First-principles data

1. tetragonal Ti₂GaAl (P4/mmm, No. 123): MACE-MPA-0 (machine-learned potential) bulk modulus 125 GPa
2. In2AlAs3 (I-4m2), on the lattice of In2AlP3: PET-MAD-S 1.6 (machine-learned potential) bulk modulus 93 GPa
3. cubic rubidium telluride (Rb₂Te) (Fm3̄m, No. 225), constrained to the K₂Te lattice: PET-OMat-S (machine-learned potential) bulk modulus 20 GPa
4. beta-nickel hydride: PET-OMat-S (machine-learned potential) bulk modulus 208 GPa; vs measured: bulk modulus 191 GPa (gamma2, fcc metal lattice with octahedral H (rocksalt), powder, 300 K, x-ray diffraction equation of state)
5. tetragonal LaPrV₂O₆ (P4/mmm, No. 123): CHGNet 0.3.0 (machine-learned potential) bulk modulus 161 GPa
6. monoclinic AgCu₃As₄S₄ (Pm, No. 6): PET-OMat-S (machine-learned potential) bulk modulus 61 GPa
7. pyrite-type zinc disulfide: PET-MAD-S 1.6 (machine-learned potential) bulk modulus 81 GPa
8. half-Heusler VFeSb: DFT-PBEsol bulk modulus 179 GPa
9. tetragonal diindium pentatelluride (In₂Te₅) (I4/m, No. 87): PET-OMat-S (machine-learned potential) bulk modulus 15 GPa
10. L12 Pt3Fe (Pm-3m): DFT-PBEsol (remark: not the ground state) bulk modulus 256 GPa
11. tetragonal Ba₂TiFeO₆ (P4/mmm, No. 123): DFT-PBEsol bulk modulus 163 GPa
12. cubic cesium manganese fluoride (Pm3̄m, No. 221): CHGNet 0.3.0 (machine-learned potential) bulk modulus 64 GPa
13. SnSi3 (P-4m2): PET-OMAD-S (machine-learned potential) bulk modulus 71 GPa
14. Mn (Im-3m): DFT-PBEsol (remark: not the ground state) bulk modulus 258 GPa; vs measured: Mn (I-43m): bulk modulus 131 GPa (powder, X-ray diffraction in a diamond anvil cell to 42 GPa)
15. trigonal tin nitride (Sn₃N₄) (P31c, No. 159): MACE-MPA-0 (machine-learned potential) bulk modulus 112 GPa; vs measured: Sn3N4 (γ, spinel, Fd-3m): bulk modulus 149 GPa (equation of state)
16. Cs2VPbCl6 (Fm-3m), on the lattice of Cs2VPbBr6: PET-OMat-S (machine-learned potential) bulk modulus 12 GPa
17. Ir2Ni2GeSi (P-6m2): MACE-MPA-0 (machine-learned potential) bulk modulus 263 GPa
18. trigonal titanium disulfide (TiS₂) (P3̄m1, No. 164): DFT (LDA) bulk modulus 56 GPa; vs measured: bulk modulus 45.9 GPa
19. cubic MgCdGa₄O₈ (F4̄3m, No. 216): DFT (LDA) bulk modulus 183 GPa
20. monoclinic Hf₂WMoN₄ (C2/m, No. 12): PET-OMat-S (machine-learned potential) bulk modulus 291 GPa
21. tetragonal SnGeC₁₄ (P4̄m2, No. 115): SevenNet-l3i5 (machine-learned potential) bulk modulus 248 GPa
22. orthorhombic Fe₅NiSnGe (Amm2, No. 38): PET-OMat-S (machine-learned potential) bulk modulus 118 GPa
23. orthorhombic CdHg₂Te₃ (Imm2, No. 44): MACE-MPA-0 (machine-learned potential) bulk modulus 36 GPa
24. M-type lutetium tantalate (C2/c, No. 15): DFT-PBE bulk modulus 155 GPa